Compound  Space group  Case  experimental value  Method  Remark  Result
Y2HfIrSi2  P-4m2  -  -  SevenNet-0 (machine-learned potential)  -  average volume per atom 20 Å3/atom
Y2NiGe  P21/m  (010) surface, 8.2 Å film  -  r2SCAN  -  E_vac − E_F 3.3 eV
Cu5Pt3  R-3m  Ga_{Pt}, on 1 of 12 sublattice sites  -  HSE06  -  mean density of states in a window of roughly ±0.4 eV centred on E_F 0.311 states/eV per atom
SnIn2Mg3O8  Cm  Li_{i}^{0}, 28 atoms per supercell, pure elements as reference  -  MS0  doubtful: it includes the strain energy of another functional's geometry  defect formation enthalpy ΔH_f 0.0 eV
V2Co2O7  C2/m  (0 1 0) face, 8.5 Å thick film  -  HSEsol  -  calculated bandgap energy 3.3 eV
Pd4La2GeAs3  C222  P_{As} (5-fold site), on 1 of 9 sublattice sites  -  PBEsol  -  mean density of states in a window of roughly ±0.4 eV centred on E_F 0.425 states/eV per atom
ZnCu2GeSe4  Fmm2  -  ZnCu2GeSe4 (I-4): band gap = 1.38 eV (powder, diffuse reflectance)  HSE06  -  calculated bandgap energy 0.9 eV
In4AuPd  P4/mmm  (1 0 1) face, 11.1 Å thick film  -  HISS  -  mean density of states in a window of roughly ±0.2 eV centred on E_F 0.399 states/eV per atom
YCo4Sn6  I-42m  (100) surface, 9.9 Å film  -  PBEsol  -  calculated bandgap energy 0.0 eV
Ag2RuFeO8  I-4  -  -  PBEsol  doubtful: the cell and its end members may not have kept one structure  alloy formation enthalpy from the I41/a parent compounds RuAgO4 and FeAgO4 -11.14 meV/atom
B2 AlRu  Pm-3m  Mo_{Ru}, on 1 of 16 sublattice sites  -  PET-OMat-S (machine-learned potential)  -  substitutional energy 1.0 eV
SnCrO2  P63/mmc  -  -  LDA  doubtful  mean density of states in a window of roughly ±0.4 eV centred on E_F 0.223 states/eV per atom
CaFeGaO4  Cmcm  neutral O vacancy (4-fold site), 28-atom cell, from the pure elements  -  N12  doubtful: it includes the strain energy of another functional's geometry  defect formation enthalpy ΔH_f 3.9 eV
Ga2NiCa  Cmcm  -  volume = 18.29 Å³/atom (293 K, diffraction)  SevenNet-l3i5 (machine-learned potential)  -  average volume per atom 18 Å3/atom
CoUGe  Pnma  (0 1 0) face, 8.7 Å thick film  -  BEEF-vdW  -  mean density of states in a window of roughly ±0.2 eV centred on E_F 1.487 states/eV per atom; spin polarization ratio near the Fermi energy 53.33 %; maximum local spin moment 1.750 μ_B
InPt4  I4/m  (1 0 0) face, 12.5 Å thick film  -  LDA  -  E_vac − E_F 5.4 eV
Pb3CdS4  Pm-3m  -  -  rev-vdW-DF2  -  calculated bandgap energy 0.0 eV
Mn2Ge  I4/mmm  (0 0 1) face, 12.3 Å thick film  -  PBEsol+DMFT  -  maximum dynamically screened moment of a d shell in the paramagnetic state 2.521 μ_B; largest instantaneous d-shell magnetic moment 2.952 μ_B
LaRh6Se8  R-3  B substituting for Se (3-fold site), 1 in 16  -  r2SCAN+SOC  doubtful: it includes the strain energy of another functional's geometry  substitutional energy 2.0 eV
Sc2LuYO6  R3  Vac_{Sc}^{0} (site 2 of 2), 40 atoms per supercell, pure elements as reference  -  r2SCAN+D3(BJ)  -  defect formation enthalpy ΔH_f 14.5 eV
CoNiCu2  P-6m2  (11-20) surface, 3.7 Å film  -  EAM (force field)  -  surface energy 1.9 J/m²
RbPS3  Immm  (1 1 0) face, 5.4 Å thick film  -  r2SCAN+D3(BJ)  -  valence band maximum below the vacuum level 5.4 eV
Mo5Ta2  R-3m  -  -  MACE-MPA-0 (machine-learned potential)  -  lowest ω_opt(Γ) (< 0 if imaginary) 140.3 cm-1
ZnCu2SiS3Se  Cm  (0 1 0) face, 14.8 Å thick film  -  HSE06  -  surface energy 0.5 J/m²